CuRhS$_2$ (P$\bar{3}$m1)
functional: PBEsol+DMFT
calculated bandgap: 0.0 eV

GaNi$_4$Sc (F$\bar{4}$3m)
functional: HSE
enthalpy of formation: -0.4 eV/atom

t-HfO$_2$
functional: MS-B86bl
V/N: 11 Å³ per atom
measured: HfO2 (P21/c): volume 11.53 Å³/atom (diffraction)

BaBi$_2$S$_4$ (Cmcm)
functional: PET-OMat-S (machine-learned potential)
lowest Γ-point phonon frequency excluding acoustic modes (imaginary reported as negative): -26.74 cm^-1

N$_4$NbSc$_3$ (Cmmm)
functional: r²SCAN
enthalpy of formation: -2.0 eV/atom

ordered Ta$_{0.5}$Nb$_{0.5}$Co$_3$ (Fm$\bar{3}$m)
functional: GGA-PBEsol
V/N: 12 Å³ per atom

BiRhI6 (C2), -0.75% uniaxial strain along [100]
functional: rVV10
V/N: 39 Å³ per atom

ordered PtTe$_{0.5}$S$_{1.5}$ (P$\bar{3}$m1)
functional: r2SCAN+D3(BJ)
remark: doubtful: the cell and its end members may not have kept one structure
E$_{mix}$ (ref. PtS$_2$ and PtTe$_2$, both P$\bar{3}$m1): 32.32 meV/atom

ordered K$_{0.5}$Li$_{0.5}$CuSe (C2/m)
functional: HSE
D$_{calc}$: 4.603 g/cm3
⟨d$_{NN}$⟩: 2.641 Å
average distance from Li to its 12 nearest neighbors: 2.799 Å

Mg2BeCd3Te6 (P3m1)
functional: PET-OMat-S (machine-learned potential)
enthalpy of formation: -0.5 eV/atom

AuC$_2$N$_3$ (Cmcm)
functional: PET-OMAD-S+D3(BJ) (machine-learned potential)
enthalpy of formation: 0.4 eV/atom

CGe$_2$NZr$_4$ (P$\bar{3}$m1), on the lattice of Zr4Sn2CN
functional: r²SCAN
density of states within about 0.2 eV of the Fermi energy: 0.381 states/eV per atom